Simulation summary

| formula | symmetry | functional | volume [Å³/atom] | experiment |
|---|---|---|---|---|
| PbSb<sub>3</sub>OSe<sub>4</sub>F | C2/m, No. 12 | HSE06+D3 | 23.0 | - |
| SnSiSe<sub>4</sub> | I-42m, No. 121 | r2SCAN+rVV10 | 27.3 | - |
| K<sub>14</sub>TlY<sub>10</sub>Sc<sub>5</sub>S<sub>30</sub> | C2/m, No. 12 | r²SCAN | 24.9 | - |
| Cs<sub>2</sub>LuGaO<sub>4</sub> | Cmc2<sub>1</sub>, No. 36 | r2SCANh | 21.7 | - |
| Sc<sub>2</sub>TiN<sub>3</sub> | I4/mmm, No. 139 | r²SCAN | 10.7 | - |
| LiNi<sub>2</sub>O<sub>4</sub> | I4<sub>1</sub>/amd, No. 141 | r2SCAN+U | 9.2 | - |
| AlN (aluminum nitride) | - | r2SCAN+rVV10 | 10.4 | volume 10.43 Å³/atom (diffraction) |
| Zn<sub>2</sub>TeS | I-42d, No. 122 | r2SCANh | 23.7 | - |